Computed values

Na2AgCuTe2 (space group P-6m2) by mBEEF => hole effective mass m_h* harmonically averaged over directions 0.141 m_0
CO2 (carbon dioxide) (space group R-3c) by HSE06+D3 (remark: without LO-TO splitting) => highest optical phonon frequency at Γ 2469 1/cm [experimental value: CO2 (alpha-CO2 (cubic), Pa-3): highest zone-centre phonon = 2344 cm⁻¹ (film, 65 K, infrared transmission spectroscopy)]
HfNbSe2Te2 (space group C2/m), +1% biaxial strain in the (100) plane by HSE06 => calculated band gap 0.00 eV
C2N4O4S3 (space group C2/c), at 1.5 GPa by r2SCAN+D3(BJ) => d_max from S to its first coordination shell 1.713 angstrom, ΔV/V -8.401 %